As2 Hg3 Mg3 P1 (P-6, hexagonal) was studied in PET-OMat-S (machine-learned potential), where its bulk modulus equals 51 GPa.
Within PET-OMat-S (machine-learned potential), Pb1 Sb1 (Fm-3m, cubic) (cell parameters taken from PbBi) is found to have a bulk modulus of 37 GPa.
Within GGA-PBE, Al1 N5 Sc3 Y1 (R3m, rhombohedral) is found to have a bulk modulus of 193 GPa.
Within PET-OMat-S (machine-learned potential), Bi2 Co1 Ge1 O6 (R3, rhombohedral) is found to have a bulk modulus of 97 GPa.
Li1 Ni1 Sn2 (P-3m1, trigonal) was studied in MACE-MPA-0 (machine-learned potential), where its bulk modulus equals 37 GPa.
V1 Zn3 (Pm-3m, cubic) was studied in WC, where its bulk modulus equals 142 GPa.
Cd1 Cl4 Zn1 (P2/m, monoclinic) was studied in PBE+D3(BJ), where its bulk modulus equals 23 GPa.
zinc-blende CdSe (F-43m) was studied in r²SCAN+D4, where its bulk modulus equals 53 GPa. In the lab, CdSe (wurtzite, P63mc) shows a bulk modulus of 53 GPa.
Al1 B1 Ga1 N3 (P3m1, trigonal) was studied in PET-OMAD-S (machine-learned potential), where its bulk modulus equals 221 GPa.
Al1 As1 Ga1 Sb1 (P3m1, trigonal) was studied in PET-MAD-S 1.6 (machine-learned potential), where its bulk modulus equals 56 GPa.
C4 Ta2 Ti1 V1 (Pmmm, orthorhombic) was studied in PET-OMat-S (machine-learned potential), where its bulk modulus equals 284 GPa.
Within SevenNet-l3i5+D3(BJ) (machine-learned potential), O5 Sb1 Ta1 (P2/m, monoclinic) is found to have a bulk modulus of 156 GPa.
C1 Nb1 Ta1 (P-3m1, trigonal) was studied in MACE-MPA-0 (machine-learned potential), where its bulk modulus equals 260 GPa.
Mo1 O5 Re1 (Cc, monoclinic) was studied in MACE-MPA-0 (machine-learned potential), where its bulk modulus equals 120 GPa.
Within MACE-MPA-0 (machine-learned potential), N8 Sn1 Zr5 (R-3m, rhombohedral) is found to have a bulk modulus of 154 GPa.
Within DFT-LDA, Ge1 Si1 (P63/mmc, hexagonal) is found to have a bulk modulus of 86 GPa.
Within MACE-MPA-0 (machine-learned potential), Al4 C5 Hf1 Zr1 (R3m, rhombohedral) is found to have a bulk modulus of 194 GPa.
Pt1 Sn1 (Pm-3m, cubic) was studied in DFT-LDA, where its bulk modulus equals 160 GPa.
Within PET-OMat-S (machine-learned potential), gallium antimonide is found to have a bulk modulus of 46 GPa. In experiments on it, the bulk modulus is 57 GPa (zincblende).
C1 Ge5 Sn2 (P3m1, trigonal) was studied in MACE-MPA-0 (machine-learned potential), where its bulk modulus equals 64 GPa.
Within PET-OMAD-S (machine-learned potential), A15 Ta3Ge is found to have a bulk modulus of 184 GPa.
Hf1 Zr1 (P-6m2, hexagonal) was studied in SevenNet-l3i5 (machine-learned potential), where its bulk modulus equals 98 GPa.
In2GaPAs2 (P3m1) was studied in PET-OMAD-S (machine-learned potential), where its bulk modulus equals 59 GPa.
Hg3 S2 Se1 (R3, rhombohedral) was studied in PET-MAD-S 1.6+D3(BJ) (machine-learned potential), where its bulk modulus equals 53 GPa.